Calculated properties

Zr2InZn6 (P6/mmm) / DFT (PBEsol) / bulk elastic modulus: 97 GPa
hexagonal Fe₃PbGe₂ (P6̄m2) / DFT (r2SCAN) / density of electronic states g(E) within roughly 0.2 eV on either side of the Fermi level: 0.460 states/eV per atom / spin polarization near the Fermi level: -4.54 % / largest atomic spin magnetic moment: 2.632 Bohr magnetons
trigonal HgAlSBr (P3m1), fixed HgAlSCl cell / HSE06+D3 / calculated Eg^dir: 2.512 eV
Ni2Ga2Si (P-3m1) / hybrid DFT (HSE06) / density of electronic states g(E) within roughly 0.2 eV on either side of the Fermi level: 0.183 states/eV per atom
tetragonal BeZn₃Te₄ (I4̄2m) / DFT (r2SCAN) / minimum optical phonon frequency ω_min at the Γ point (imaginary modes negative): 63.97 cm⁻¹ / mean clamped-ion dielectric constant: 7.603 / directionally averaged long-wavelength refractive index: 2.757 / signed birefringence (nε − nω): -0.010
orthorhombic Al₅NP₄ (Imm2) / r2SCAN+rVV10 / me*: 0.42 m₀
tetragonal MnFe₂Pd₃ (P4/mmm) / PET-OMat-S (machine-learned potential) (remark: not the ground state) / minimum optical phonon frequency ω_min at the Γ point (imaginary modes negative): 78.91 cm⁻¹
MgSc2HfO6 (R-3) / DFT (PBEsol) / elastic stiffness c33: 142.1 GPa / elastic stiffness c44: 42.69 GPa / VRH Poisson's ratio: 0.253 / aggregate compressional wave velocity VP: 6.395 km s⁻¹ / polycrystalline transverse sound velocity: 3.675 km s⁻¹ / elastic Debye temperature θD: 530.5 K
orthorhombic indium sulfide (In₂S₃) (Imm2) / SevenNet-l3i5 (machine-learned potential) / volume per atom: 27.9 Å³ per atom; vs expt.: In2S3 (R-3c): volume 21.83 Å³/atom (diffraction)
rhombohedral CIN (R3m), under 3 GPa / HSE12 / calculated band gap: 5.67 eV
rhombohedral Pb₅Se₃Te₂ (R3m) / MACE-MPA-0 (machine-learned potential) / volume per atom: 41.8 Å³ per atom
tetragonal KAlS₂ (I4̄2d) / PET-OMAD-S+D3(BJ) (machine-learned potential) / Hill shear modulus: 14.22 GPa / Hill-averaged Young's modulus: 37.79 GPa / elastic stiffness c11: 91.75 GPa / elastic stiffness c12: 33.05 GPa / elastic stiffness c13: 24.49 GPa / elastic stiffness c33: 32.91 GPa
Zr3Ir6Fe2Co (C2/m) / DFT (PBEsol) / bulk elastic modulus: 245 GPa
Cd2InPN4 (Pmn21) / MACE-MPA-0 (machine-learned potential) (remark: without LO-TO splitting) / highest-frequency Γ mode without LO–TO splitting: 767 cm⁻¹
monoclinic magnesium pyrovanadate (Mg₂V₂O₇) (C2/m), -1.5% (100) biaxial strain, out-of-plane dimension fixed / DFT (r2SCAN) / mean NN distance: 1.763 angstrom / shortest bond length from Mg to its first coordination sphere: 2.027 angstrom / maximum distance from Mg to its first-shell neighbors: 2.168 angstrom
rhombohedral Cd₅S₂Se₃ (R3m) / r2SCANh / calculated Eg^dir: 1.598 eV
orthorhombic HfTi₂N₂ (Immm) / DFT (PBEsol) (remark: without LO-TO splitting) / highest-frequency Γ mode without LO–TO splitting: 623 cm⁻¹
tetragonal Nb₂IrZn (P4/mmm) / hybrid DFT (HSE06) / density of electronic states g(E) within roughly 0.2 eV on either side of the Fermi level: 0.637 states/eV per atom / ⟨vF⟩: 5.459 10⁵ m/s
tetragonal BAl₄As₄Sb (I4̄m2) / DFT (r2SCAN) (remark: without LO-TO splitting) / highest-frequency Γ mode without LO–TO splitting: 562 cm⁻¹
Ga2PbBr6 (R3), -4.5% biaxial strain in the (0001) plane, other dimensions held / HSE06+D3 / mean NN distance: 2.459 angstrom / shortest bond length from Pb to its first coordination sphere: 3.056 angstrom / maximum distance from Pb to its first-shell neighbors: 3.057 angstrom
CoAuAg2 (R3m), on the lattice of PtAuAg2 / SOGGA / density of electronic states g(E) within roughly 0.2 eV on either side of the Fermi level: 0.827 states/eV per atom / ⟨vF⟩: 3.810 10⁵ m/s / spin polarization near the Fermi level: -65.76 % / largest atomic spin magnetic moment: 1.846 Bohr magnetons
monoclinic BeZnPbTe₃ (Cc), fixed BeZnCdTe₃ cell / hybrid DFT (HSE06) / calculated band gap: 0.96 eV
tetragonal Mo₂AlRh (I4/mmm) / r2SCAN+rVV10 / volume per atom: 14.6 Å³ per atom
tetragonal Ca₃AsIBr₂ (P4/mmm) / hybrid DFT (HSE06) / calculated Eg^dir: 2.245 eV